rock-salt SnSe(100) surface | r²SCAN+rVV10 | valence band maximum below the vacuum level: 4.0 eV [experiment: SnSe (orthorhombic (GeS-type, Pnma)): ionisation energy 4.92 eV ((100) face, XPS secondary cut-off)]
ZrNF(100) surface (space group P21/c, monoclinic) | DFT-r2SCAN | valence band maximum below the vacuum level: 5.6 eV
Li3SbO4 (space group P2/c, monoclinic) | DFT-r2SCAN | density ρ: 4.55 g/cc | ΔE vs. competing phases: -42 meV per atom | crystal binding energy relative to isolated atoms: 4.35 eV/atom
Gd3AlO6 (space group Cmc21) | DFT-r2SCAN (remark: the magnetic order is undecided) | maximum atomic magnetic moment μ_max: 6.86 μB | magnetization: 0.60 T | energy gain of the FM state over the most stable alternative spin configuration: -3 meV per magnetic atom
In2Ga4O9 (space group P-3c1, trigonal) | DFT-r2SCAN | V/N: 11 Å³/atom
RhGeO2 (space group R-3m, rhombohedral) | DFT-r2SCAN | V/N: 13 Å³/atom
CaCu6As4 (space group I4/mmm), (103) surface | DFT-r2SCAN | surface energy per unit area: 0.6 J/m^2
Mg3ZnS4 (space group P-43m) | DFT-r2SCAN | calculated lowest direct bandgap: 3.58 eV